DFT-PBE run on RbKSi2H6 in Pm finished: ΔEf = -0.1 eV/atom
DFT-r2SCAN run on PbTaF7 in #11 finished: ΔEf = -3.2 eV/atom
r2SCAN+rVV10 run on Li3NbO4 in #13 finished: ΔEf = -2.7 eV/atom
DFT (LDA) run on NaLi4 in R-3m finished: ΔEf = 0.0 eV/atom
r2SCAN+rVV10 run on BaGe2 in #191 finished: ΔEf = -0.6 eV/atom
DFT-r2SCAN run on NdPO4 in #21 finished: ΔEf = -3.2 eV/atom [experiment: NdPO4 (monazite, P21/c): formation enthalpy = -1965 kJ/mol (powder, 298.15 K, high temperature drop solution calorimetry)]
r2SCAN+rVV10 run on TaS2Cl2 in #12 finished: ΔEf = -1.2 eV/atom
DFT-r2SCAN run on Y3Co4Ge2Si2 in #139 finished: ΔEf = -0.7 eV/atom
DFT-PBE run on BaNiP in #194 finished: ΔEf = -0.8 eV/atom
r2SCAN+rVV10 run on RbAsO3 in #148 finished: ΔEf = -1.6 eV/atom
r2SCAN+rVV10 run on Na3YCl6 in #5 finished: ΔEf = -2.4 eV/atom
DFT-r2SCAN run on Tl3AsO4 in #173 finished: ΔEf = -1.2 eV/atom
r2SCAN+rVV10 run on cubic Rb3Sb in #225 finished: ΔEf = -0.5 eV/atom
DFT-r2SCAN run on Ca2ScP2I in #164 finished: ΔEf = -1.6 eV/atom
DFT-PBEsol run on Na2MoO4 in Cmcm finished: ΔEf = -2.1 eV/atom [experiment: Na2MoO4 (Fd-3m): formation enthalpy = -1466 kJ/mol (298 K)]
r2SCAN+rVV10 run on CaScPd2 in #225 finished: ΔEf = -0.7 eV/atom
DFT-r2SCAN run on Pt5Si2 in #140 finished: ΔEf = -0.6 eV/atom
DFT-r2SCAN run on LaOs2B2 in Fddd finished: ΔEf = -0.5 eV/atom
r2SCAN+rVV10 run on CeHf2O6 in #59 finished: ΔEf = -3.8 eV/atom
DFT-r2SCAN run on Rh3Be2Ge in #164 finished: ΔEf = -0.7 eV/atom
r2SCAN+rVV10 run on CuReO4 in P2/c finished: ΔEf = -1.5 eV/atom
DFT-r2SCAN run on Pb4ZnF10 in #42 finished: ΔEf = -2.6 eV/atom
DFT-r2SCAN run on Ag3Mg2TaO6 in #182 finished: ΔEf = -2.0 eV/atom
DFT-r2SCAN run on NiThN2 in I4/mcm finished: ΔEf = -1.1 eV/atom
DFT-r2SCAN run on ScCo2SiC in Cmcm finished: ΔEf = -0.5 eV/atom
r2SCAN+rVV10 run on Tl2CuInCl6 in #146 finished: ΔEf = -1.2 eV/atom
DFT-r2SCAN run on EuGa2H2 in P-3m1 finished: ΔEf = -0.5 eV/atom
DFT-r2SCAN run on BaYSnS in Cmcm finished: ΔEf = -1.6 eV/atom
DFT-PBE run on SrYGa2 in #59 finished: ΔEf = -0.5 eV/atom
DFT-r2SCAN run on NbO2Br in Ama2 finished: ΔEf = -2.4 eV/atom
DFT-r2SCAN run on Na2VPN4 in #82 finished: ΔEf = -0.8 eV/atom
DFT-r2SCAN run on Ca2ZnN2 in #139 finished: ΔEf = -0.9 eV/atom [experiment: formation enthalpy = -379 kJ/mol (298 K, calorimetry)]